Simulation summary

[rVV10] CdMg₂O₃ (Immm), (010) slab, 6.7 Å film: electron affinity = 3.4 eV
[revPBE] rh-indium(III) oxide: theoretical smallest valence-to-conduction band gap at the same k-point = 0.857 eV [lab value: In2O3 (Ia-3): optical gap 3.75 eV (direct, undoped)]
[DFT (LDA)] As₂Ga₃P (P3m1), neutral phosphorus vacancy defect (site 1 of 2), 36-atom cell: average displacement of first-nearest-neighbor atoms away from the defect site = -0.305 Å, largest displacement magnitude among host-lattice atoms = 0.767 Å
[DFT (LDA)] Co₂NiSi₃Ti₃ (Amm2): density of states within about 0.4 eV of the Fermi energy = 0.724 states/eV per atom
[DFT (r2SCAN)] GeSiTi (F222), (110) slab, 6.3 Å film: density of states within about 0.2 eV of the Fermi energy = 0.457 states/eV per atom
[WC] η2-AlCu (C2/m): density of states within about 0.4 eV of the Fermi energy = 0.221 states/eV per atom
[DFT (PBEsol)] AlCoO₃ (R3̄), aluminum-site indium, 1 in 8: lattice parameter along the a axis = 4.838 Å, c = 12.93 Å, average distance from the dopant site to its 6 nearest neighbors = 2.112 Å, ΔV/V (per-atom volumes) = 2.737 %
[DFT (PBEsol)] GeO₈SiTi₂ (C2): εs = 5
[DFT (PBE)] Cu₄SeTe₃ (P6̄m2), tellurium-site phosphorus (site 1 of 2), 1 in 12 (remark: doubtful: it includes the strain energy of another functional's geometry): substitution energy E_sub = 0.4 eV
[DFT (PBEsol)] LaSiGeTaO8 (I-4m2), (100) surface, 10.4 Å film: specific surface energy = 0.6 J m-2
[DFT (LDA)] wurtzite InN (P63mc): average volume per atom = 15 Å³/atom [lab value: volume 15.39 Å³/atom (diffraction)]
[DFT (r2SCAN)] As₂OSr₄ (I4/mmm), (100) slab, 9.7 Å film: IP = 2.6 eV
[DFT (PBE)] In2AsSb (R-3m), (11-20) surface, 4.1 Å film: electron work function = 4.7 eV
[DFT (PBEsol)] Hg₃S₂Te (P3m1), mercury-site manganese (next to 3 S and 1 Te), 1 in 12 (remark: doubtful: the moment doesn't fit the electron count, so bands are partly filled on this k-mesh): net spin magnetic moment per cell = 4.889 Bohr magnetons, largest atomic spin magnetic moment = 4.539 Bohr magnetons
[DFT (PBE)] ScSb, (001) film, about 12 Å thick, with Gd for the outermost Sc: net magnetic moment μ = 1.7 μB per atom
[optB88-vdW] Ge₃Si (P3m1): theoretical energy gap = 0.0 eV